| crystal | space group | system | lab value | theory | remark | result |
|---|---|---|---|---|---|---|
| VMn3O8 | #166 | +0.75% uniaxial strain parallel to [11-20] | - | PBE+D3(BJ) | doubtful: the average over energy may be far from the value at the Fermi level itself, and can even change the other way | spin polarisation of the electronic states near the Fermi level 35.92 % |
| Cr2PAs | #31 | +2% uniaxial strain parallel to [010] | - | TPSS | - | near-Fermi-level density of states (DOS, window half-width ≈ 0.2 eV) 0.832 states/eV per atom; spin polarisation of the electronic states near the Fermi level 39.57 %; maximum local spin moment 1.082 Bohr magnetons |
| Heusler Co2MnGa | #225 | +1.5% uniaxial strain parallel to [110] | - | SevenNet-l3i5 (machine-learned potential) | - | volume per atom 11.7 Å^3/atom |
| GeSi3 | P-4m2 | +2% biaxial strain in the (100) plane, other dimensions held | - | HSE06@PBE | - | calculated bandgap 0.85 eV |
| Hf3TiW8 | #160 | +1.6% uniaxial strain parallel to [0001] | - | PET-OMat-S (machine-learned potential) | - | volume per atom 18.3 Å^3/atom |
| Li7TaO6 | R3 | -1.5% uniaxial strain along [0001] | - | MACE-MPA-0 (machine-learned potential) | - | strain energy 0.939 meV/atom; uniaxial stress (tension positive) -2.078 GPa |
| CsRbMn2F8 | #129 | - | - | PBE+U | - | formation energy per atom -2.95 eV atom⁻¹ |
| SnSb2Te4 | #166 | - | formation enthalpy -140.4 kJ/mol (298 K, EMF) | rev-vdW-DF2 | - | formation energy per atom -0.18 eV atom⁻¹ |
| In2GaAlO6 | #8 | under biaxial strain of -2% in the (001) plane | - | GGA-PBEsol | - | unit-cell edge length a 12.02 Å; unit-cell parameter b 3.136 Å; lattice parameter c 6.010 Å; crystal density 6.223 g/cm3; average nearest-neighbor distance 1.909 Å; shortest In nearest-neighbour distance 2.021 Å |
| SrAl2B2O7 | R32 | - | - | PBE0@PBE | - | calculated direct band gap 7.238 eV |
| rhombohedral KNbO3 | R3m | +1% uniaxial strain along [0001] | - | HSE06@PBE | - | calculated bandgap 4.33 eV |
| ZrHfO4 | P-4m2 | +2% biaxial strain in the (001) plane, other dimensions held | - | PET-OMat-S (machine-learned potential) | without LO-TO splitting | ω_max(Γ) 605 cm^-1 |
| zinc-blende InP | F-43m | +2% biaxial strain in the (001) plane | - | DFT-LDA | - | minimum optical phonon frequency ω_min at the Γ point (imaginary modes negative) 296.6 cm^-1 |
| ScVPSb | #186 | - | - | PET-MAD-S 1.6 (machine-learned potential) | - | volume per atom 18.5 Å^3/atom |
| In2Al3NP4 | #160 | - | - | GFN1-xTB (tight binding) | - | volume per atom 21.8 Å^3/atom |
| Zn2SSe | Pmn21 | -0.8% biaxial strain in the (010) plane | - | GGA-PBEsol | - | minimum optical phonon frequency ω_min at the Γ point (imaginary modes negative) 53.15 cm^-1 |
| TaVO5 | #6 | - | TaVO5 (Pnma): volume 16.19 Å³/atom (diffraction) | PET-OMat-S (machine-learned potential) | - | volume per atom 13.0 Å^3/atom |
| CoGa2Te4 | #111 | - | - | GGA-PBE | - | net magnetic moment μ 0.00 μB/atom |
| Sr2CrFeO5 | #42 | - | - | PBE+U | - | volume per atom 14.2 Å^3/atom |
| Tl3ClBr2 | #187 | under biaxial strain of -2.4% in the (0001) plane | - | GGA-PBE | - | unit-cell edge length a 4.476 Å; lattice parameter c 12.54 Å; crystal density 6.168 g/cm3; average nearest-neighbor distance 3.307 Å; shortest Cl nearest-neighbour distance 3.258 Å; longest center-to-vertex distance in the Cl coordination polyhedron 3.258 Å |
| MgRuP2 | #160 | at 2 gigapascals | - | GGA-PBE | - | near-Fermi-level density of states (DOS, window half-width ≈ 0.2 eV) 0.851 states/eV per atom; Fermi velocity averaged over the Fermi surface 3.434 10⁵ m/s |
| PtNiAl2 | #31 | under biaxial strain of +1.5% in the (100) plane | - | MACE-MPA-0 (machine-learned potential) | - | volume per atom 14.3 Å^3/atom |
| BiSb | #225 | - | - | PBE+D4 | - | calculated bandgap 0.00 eV |
| PbSnTe3 | #160 | - | - | PET-OMat-S (machine-learned potential) | doubtful: it includes the strain energy of another functional's geometry | formation energy per atom -0.21 eV atom⁻¹ |